crystal; symmetry; system; method; volume [Å³/atom]; experiment
Hg3S2Se; C2, #5; +1% biaxial strain parallel to (001); PBE+D3(BJ); 24.9; -
MoCrO6 (molybdenum chromium oxide); Amm2, #38; -; rev-vdW-DF2; 14.0; -
Li7TaO6; R3; +1.5% uniaxial strain along [1-100]; DFT-PBEsol; 9.2; -
VCrH (vanadium chromium hydride); Cm, #8; +3% biaxial strain parallel to (001); DFT-PBE; 9.3; -
AgSbO2; C2/m, #12; -; AM05; 17.3; -
HfZr2TiO8 (hafnium zirconium titanium oxide); I-42m, #121; +1% [110] uniaxial strain; DFT-r2SCAN; 11.0; -
RuCoPdSi6 (ruthenium cobalt palladium silicide); I4mm, #107; -; MACE-MPA-0 (machine-learned potential); 14.6; -
rock-salt ZnO; Fm-3m; -; DFT-PBE; 10.2; ZnO (P63mc): volume 11.90 Å³/atom (293 K, diffraction)
stishovite (SiO2); P42/mnm, #136; -; r²SCAN+D3(BJ); 7.7; volume 7.77 Å³/atom (diffraction)
Ta3Al3C5 (tantalum aluminum carbide); P63/mmc, #194; 10 GPa; DFT-PBEsol; 10.6; -
ScTiCu2; P4/mmm; -3.6% biaxial strain in the (001) plane; MACE-MPA-0 (machine-learned potential); 15.6; -
Si2CGe; R3m, #160; -0.75% [11-20] uniaxial strain; GFN1-xTB (tight binding); 16.5; -